First-principles data

inverse spinel Mg₂TiO₄ [Imma] | GGA-PBEsol | ΔHf: -2.93 eV atom⁻¹; vs expt.: Mg2TiO4 (alloy, Fd-3m): formation enthalpy = -2163 kJ/mol (298 K, quoted from thermochemical tables)